SrCaSO [I41md] | HSE | E_f -2.44 eV per atom
hexagonal YNi2Ga [P63/mmc] | DFT-LDA (remark: doubtful: it includes the strain energy of another functional's geometry) | E_f -0.57 eV per atom
T-YTaO4 [I41/a] | HSE | E_f -3.42 eV per atom; vs experiment: YTaO4 (M' monoclinic, P2/c): formation enthalpy -2067 kJ/mol (powder, 298 K, oxide melt solution calorimetry with literature oxide enthalpies)
Li3TaNb2Co3Al3 [Cc] | optB88-vdW (remark: doubtful: it includes the strain energy of another functional's geometry) | E_f -0.20 eV per atom
monoclinic MgZnCd4S2Se4 [Cm] | PET-OMAD-S (machine-learned potential) | E_f -0.72 eV per atom
Cd2HgS3 [Cmc21] | PET-OMat-S (machine-learned potential) | E_f -0.47 eV per atom
rhombohedral K3Ag3Sb2 [R-3m] | GGA-PBEsol | E_f -0.31 eV per atom
rhombohedral Ta4Cr3C7 [R3] | HSE | E_f -0.38 eV per atom
tetragonal BaCaZn [P4/mmm] | HSE (remark: doubtful: it includes the strain energy of another functional's geometry) | E_f -0.10 eV per atom
YFe6Si6 [P6/mmm] | r²SCAN | E_f -0.34 eV per atom
monoclinic Na2LaYTe2S2 [P2/m] | PET-OMat-S (machine-learned potential) | E_f -1.55 eV per atom
V2Co [I4/mcm] | PET-OMat-S (machine-learned potential) | E_f -0.10 eV per atom
rhombohedral RhCoPt2 [R-3m] | r²SCAN (remark: doubtful) | E_f -0.04 eV per atom
monoclinic Bi2Sb4Se4Te5 [Cm], atomically thin sheet, 1 monolayer | r²SCAN (remark: doubtful: it includes the strain energy of another functional's geometry) | E_f -0.22 eV per atom
monoclinic In2TeS4 [C2/m] | rev-vdW-DF2 | E_f -0.43 eV per atom
Cd4Hf3SnO12 [P-1] | SevenNet-0 (machine-learned potential) | E_f -2.29 eV per atom
tetragonal BaAg2Zn2 [I4/mmm] | HSE (remark: doubtful: it includes the strain energy of another functional's geometry) | E_f -0.18 eV per atom
triclinic MgBeGe2P3Sb [P1] | DFT-LDA (remark: doubtful: it includes the strain energy of another functional's geometry) | E_f -0.14 eV per atom
orthorhombic ZrV2N4 [Cmcm] | r²SCAN | E_f -1.29 eV per atom
orthorhombic MgZr5ScSn [Amm2] | AM05 (remark: doubtful: it includes the strain energy of another functional's geometry) | E_f -0.19 eV per atom
RbVN2 [Fd-3m] | r²SCAN | E_f -0.94 eV per atom
orthorhombic Ga4SnSb2Te [Fmm2] | GGA-PBEsol | E_f -0.10 eV per atom
monoclinic In8Te2Se3S3 [Cm], atomically thin sheet, 1 monolayer | HSE06+D3(BJ) (remark: doubtful: it includes the strain energy of another functional's geometry) | E_f -0.46 eV per atom
Ti3TaIn2 [P4/mmm] | GGA-PBEsol | E_f -0.18 eV per atom